Mg2HgZnTe4 (Cm) / PBE+D3 (remark: doubtful: it includes the strain energy of another functional's geometry) / ΔHf: -0.55 eV/atom
NaSbV2O6 (P4mm) / r²SCAN / largest local spin magnetic moment μ_spin: 1.020 μB
CsNaNb₂O₆ (P4/mmm) / GGA-PBE (remark: doubtful) / average electron effective mass: 0.40 mₑ
Lu3CuS3Te2 (P-62m) / PBEsol+D3 / computed direct band gap: 1.429 eV
In₆N₅P (P3m1), ε_biax = -1.6% in the (0001) plane / GGA-PBEsol / average volume per atom: 16.5 Å³/atom
Ti₄SiGe₃ (Cm) / GGA-PBEsol / density of states within about 0.2 eV of the Fermi energy: 0.837 states/eV per atom
La₂MnN₂Cl₂ (I4/mmm) / GGA-PBE / density of states within about 0.2 eV of the Fermi energy: 0.381 states/eV per atom / spin polarisation near the Fermi level: -73.07 % / largest local spin magnetic moment μ_spin: 3.269 μB
Ni5Cu3Al4 (P3m1) / GGA-PBE / density of states within about 0.4 eV of the Fermi energy: 0.490 states/eV per atom
Ba₂SrPbHf₄O₁₂ (I4/mmm), -0.8% uniaxial deformation along [100] / PET-OMat-S (machine-learned potential) / strain energy Es: 0.665 meV/atom / longitudinal stress in uniaxial tension (+) or compression (−): -1.855 GPa
wurtzite GaP (P63mc) / GGA-PBEsol / average volume per atom: 20.1 Å³/atom [experiment: GaP (F-43m): volume = 20.24 Å³/atom (diffraction)]
WMo₃S₈ (Pmm2) / r²SCAN / computed direct band gap: 1.630 eV
Si₅GeN₈ (Pm), ε_biax = +3% in the (001) plane / GFN1-xTB (tight binding) / hole eff. mass (directional harmonic avg.): 1.839 mₑ / strain energy Es: 19.98 meV/atom / mean in-plane normal stress in the tension-positive convention: 9.012 GPa
BaSrHfSnO6 (P42/mmc), -1.5% biaxial strain in the (001) plane / PET-MAD-S 1.6 (machine-learned potential) / average volume per atom: 13.7 Å³/atom
TaVC₂ (P4/mmm) / r²SCAN / Debye temperature from elastic constants: 701.5 K
Cd5HgS5Se (P3m1) / LDA (remark: doubtful: it includes the strain energy of another functional's geometry) / ΔHf: -0.59 eV/atom
Ni₂NH (P4̄m2), at p = 8 GPa / GGA-PBEsol / cell parameter a: 2.582 Å / cell length c: 4.649 Å / crystal density: 7.093 g/cc / average nearest-neighbour interatomic distance: 1.703 Å / shortest Ni–neighbor distance in the first coordination shell: 1.667 Å / maximum distance from Ni to its first-shell neighbors: 1.811 Å